Volume: calculated and measured

Na3Rh(NO2)6 (R-3m). In the lab it is 12.32 Å³/atom (diffraction). Calculations give 12.19 Å³/atom with r²SCAN.

BiSeI (Pnma). In the lab it is 32.34 Å³/atom (293 K, diffraction). Calculations give 35.23 Å³/atom with HSE06, 37.24 Å³/atom with LAK, 35.07 Å³/atom with r²SCAN, 37.65 Å³/atom with PBE and 30.51 Å³/atom with LDA.

Zn2SiO4 (R-3). Experiment gives 12.42 Å³/atom (diffraction), 12.52 Å³/atom (diffraction) and 12.46 Å³/atom (diffraction). Calculations give 11.99 Å³/atom with LDA, 12.53 Å³/atom with HSE06, 12.51 Å³/atom with PBE0, 12.43 Å³/atom with PBEsol and 12.41 Å³/atom with r²SCAN.

Yb(OH)2Cl (P21/m). In the lab it is 11.44 Å³/atom (141 K, diffraction). Calculations give 12.9 Å³/atom with MACE-MPA-0 (machine-learned potential), 11.3 Å³/atom with r2SCAN+rVV10, 11.66 Å³/atom with r²SCAN and 11.34 Å³/atom with PBEsol.

LiVS2 (P-3m1). Experiment gives 15.19 Å³/atom (diffraction). Calculations give 15.77 Å³/atom with r²SCAN, 15.48 Å³/atom with PBE, 14.32 Å³/atom with PBEsol, 13.86 Å³/atom with LDA and 15.22 Å³/atom with SevenNet-l3i5 (machine-learned potential).

C2Cl6 (Pnma). Experiment gives 22.25 Å³/atom (100 K, diffraction). Calculations give 21.69 Å³/atom with r2SCAN+rVV10.

tetragonal TlS (I4/mcm). Measurements give 25.76 Å³/atom (diffraction). Calculations give 28.02 Å³/atom with PBE, 24.2 Å³/atom with LDA, 26.75 Å³/atom with r²SCAN, 25.29 Å³/atom with PBEsol and 30.53 Å³/atom with RPBE.

ZrP2 (Pnma). Measurements give 16.69 Å³/atom (diffraction). Calculations give 15.95 Å³/atom with LDA, 16.23 Å³/atom with MACE-MPA-0 (machine-learned potential), 16.22 Å³/atom with PBEsol, 16.84 Å³/atom with r²SCAN and 16.8 Å³/atom with PBE.

Na4TeO5 (P-1). In the lab it is 11.88 Å³/atom (diffraction). Calculations give 12.26 Å³/atom with the RPA on the volume (on PBEsol's orbitals), 12.8 Å³/atom with SevenNet-0 (machine-learned potential), 12.35 Å³/atom with PBEsol, 12.13 Å³/atom with r²SCAN and 12.82 Å³/atom with PBE.

w-InN. Measurements give 15.39 Å³/atom (diffraction). Calculations give 15.1 Å³/atom with LDA, 15.43 Å³/atom with PBE0, 15.97 Å³/atom with B3LYP, 15.45 Å³/atom with HSE06 and 15.64 Å³/atom with r²SCAN.

chalcopyrite TlCuS2. In the lab it is 21.87 Å³/atom (diffraction). Calculations give 21.76 Å³/atom with PET-OMAD-S (machine-learned potential), 22.28 Å³/atom with r²SCAN, 22.35 Å³/atom with HSE06, 23.05 Å³/atom with PBE and 21.77 Å³/atom with PBEsol.

CaSnO3 (Pnma). In the lab it is 12.42 Å³/atom (diffraction). Calculations give 12.33 Å³/atom with HSE06, 11.97 Å³/atom with LDA, 12.5 Å³/atom with optB86b-vdW, 12.35 Å³/atom with PBEsol and 12.8 Å³/atom with PBE.

lonsdaleite (C) (P63/mmc). Experiment gives 5.66 Å³/atom (diffraction) and 5.56 Å³/atom (diffraction). Calculations give 5.711 Å³/atom with PBE, 5.631 Å³/atom with PBEsol, 5.534 Å³/atom with LDA, 5.67 Å³/atom with r²SCAN and 5.596 Å³/atom with HSE06.

KCO2N5 (P21/c). In the lab it is 13.94 Å³/atom (200 K, diffraction). Calculations give 14.45 Å³/atom with PBEsol and 14.04 Å³/atom with r²SCAN.

C2H8ClNS (P21/c). Experiment gives 10.78 Å³/atom (173 K, diffraction). Calculations give 10.33 Å³/atom with r2SCAN+rVV10.

CeAuGe (P63mc). Experiment gives 22.79 Å³/atom (diffraction). Calculations give 23.2 Å³/atom with r²SCAN, 22.74 Å³/atom with MACE-MPA-0 (machine-learned potential), 22.97 Å³/atom with PET-OMat-S (machine-learned potential) and 21.75 Å³/atom with PBEsol.